First-principles data

PBEsol gives a (010) slab of Ga<sub>2</sub>In<sub>3</sub>P<sub>4</sub>As (space group Imm2, #44) (6.1 Å thick) (remark: doubtful: the gap is so narrow that the bands may be crossed or inverted) a calculated minimum direct band gap of 0.711 eV.
PBEsol gives a slab model of the (11-20) surface of InBP<sub>2</sub> (≈7-Å-thick layer with the outermost P substituted by N, indices in the ordered crystal's lattice basis) a VBM depth below vacuum of 4.59 eV.
PBEsol gives a (010) slab of AlScN<sub>2</sub> (space group C2/m, #12) (7.6 Å thick) a γ<sub>surf</sub> of 2.98 J m-2.
r²SCAN predicts that GaN (space group R-3m, #166) has a V/N of 11.9 Å3/atom. When GaN (P63mc) is measured, the volume is 11.52 Å³/atom (diffraction).
PBE predicts that a (100) slab of Al<sub>4</sub>GaP<sub>3</sub>As<sub>2</sub> (space group Imm2, #44) (7.9 Å thick) has a γ<sub>surf</sub> of 0.77 J m-2.
LDA predicts that a (100) slab of rutile SnO<sub>2</sub> (space group P4<sub>2</sub>/mnm, #136) (9.5 Å thick) has an EA of 6.78 eV. As measured, SnO2 (P42/mnm) has an electron affinity of 4.3 eV.
PBEsol predicts that a neutral Cu vacancy in KCu4S3 (space group P4/mmm) (32-atom cell, from the pure elements) has a formation enthalpy of 0.38 eV.
PBEsol gives Mg<sub>4</sub>Ge<sub>4</sub>SN<sub>7</sub> (space group P1, #1) (dopants far apart) a pair interaction energy E<sub>int</sub> (negative values indicate attraction) of -0.377 eV.
PBE gives a (010) slab of NiCoFe (space group Imm2, #44) (5.3 Å thick) an E<sub>vac</sub> − E<sub>F</sub> of 4.67 eV.
PBEsol predicts that InSrAs (space group P3m1, #156) has a G<sub>Hill</sub> of 22.46 GPa, a Hill-averaged Young's modulus of 56.69 GPa, an elastic stiffness coefficient c<sub>11</sub> of 77.71 GPa and an elastic stiffness coefficient c<sub>12</sub> of 23.45 GPa.
PBE+D3 predicts that a (010) slab of InS (space group Pnnm, #58) (5.3 Å thick) has an E<sub>vac</sub> − E<sub>F</sub> of 4.67 eV.
LDA predicts that a freestanding sheet of BeSiCTe (space group R3m, #160) (thickness of 4 layers) (remark: doubtful) has an E<sub>vac</sub> − E<sub>F</sub> of 5.25 eV.
PBE predicts that a substitutional germanium impurity at the aluminum site in AlSc<sub>3</sub>N<sub>4</sub> (space group R-3m, #166) (1 out of 4) (remark: doubtful: it includes the strain energy of another functional's geometry) has a substitutional energy of 3.26 eV.
PBEsol predicts that ZrHfGeSiO<sub>8</sub> (space group I-4, #82) has a V/N of 10.1 Å3/atom.
HSE06@PBE predicts that a (100) slab of monoclinic AlGaO<sub>3</sub> (space group C2/m, #12) (17.7 Å thick) has an EA of 3.39 eV.
SevenNet-0+D3(BJ) (machine-learned potential) gives a (100) slab of LiCsTeO<sub>4</sub> (space group I-4, #82) (12.1 Å thick) a γ<sub>surf</sub> of 0.37 J m-2.
PBEsol predicts that a neutral N vacancy (site 2 of 2) in β-Ge3N4 (space group P63/m) (28-atom cell) has an average outward relaxation of the first-neighbor shell around the defect of -0.116 angstrom and a largest displacement of a host atom of 0.117 angstrom.
LDA gives ZrSe3 (space group P21/m) a DOS within ~0.4 eV of E<sub>F</sub> of 0.148 states/eV per atom.
PBE gives a (100) slab of Zr<sub>2</sub>HfN<sub>3</sub> (space group C2/m, #12) (6.9 Å thick) a calculated VBM–CBM gap of 0.00 eV.
optB88-vdW predicts that a freestanding sheet of HfSeS (remark: doubtful: it includes the strain energy of another functional's geometry) has an E<sub>f</sub> of -1.55 eV/atom.
PBEsol gives CdP<sub>4</sub> (space group P2<sub>1</sub>/c, #14) a V/N of 20.1 Å3/atom. In the lab, CdP4 (P21/c) shows a volume of 20.67 Å³/atom (diffraction).
r²SCAN predicts that a (11-20) film of CsKBr2 (about 7 Å thick) has a VBM depth below vacuum of 5.68 eV.
PBE predicts that the (11-20) surface of LiNiOS (space group R3m) (6.1 Å film) has a γ<sub>surf</sub> of 0.78 J m-2.
optB86b-vdW+U gives the (100) surface of TiNbO4 (space group Cmmm) (9.9 Å film) an E<sub>vac</sub> − E<sub>F</sub> of 4.92 eV.
revPBE+D3(BJ) predicts that a freestanding sheet of Ga<sub>3</sub>TeSe<sub>2</sub> has an EA of 3.51 eV.
SCAN gives a neutral W vacancy in WMoSeTe3 (space group P3m1) (24-atom cell, from the pure elements) (remark: doubtful: it includes the strain energy of another functional's geometry) a formation enthalpy of 2.94 eV.
r2SCAN+rVV10 predicts that a sheet of Tl2O (space group R-3m) (4 layers) has an EA of 3.82 eV.
HSE06 predicts that a (010) slab of columbite TiO<sub>2</sub> (5.6 Å thick) has a calculated VBM–CBM gap of 4.23 eV. When TiO2 (Pbcn) is measured, the optical gap is 3.18 eV (nanostructure, roughly, taken as an indirect gap, at an unstated temperature, by EELS and diffuse reflectance, on a nanocrystalline powder).
r²SCAN predicts that ZnLiP (space group F-43m, #216) has a lattice parameter a of 5.703 angstrom. When it is measured, a = 5.779 Å (experimental value quoted from Pearson's Handbook).
PET-OMat-S (machine-learned potential) gives Hf<sub>4</sub>N<sub>3</sub> (space group I4/mmm, #139) an E<sub>f</sub> of -1.59 eV/atom.
LDA gives a neutral interstitial lithium atom in novgorodovaite (CaCH<sub>2</sub>O<sub>3</sub>Cl) (supercell size: 32 atoms) a total spin moment m<sub>s</sub> of the cell of 0.993 μ_B and a maximum atom-resolved spin moment of 0.101 μ_B.
PBEsol gives the (010) surface of Ta2O5 (space group Cmmm) (13.0 Å film) a γ<sub>surf</sub> of 0.76 J m-2.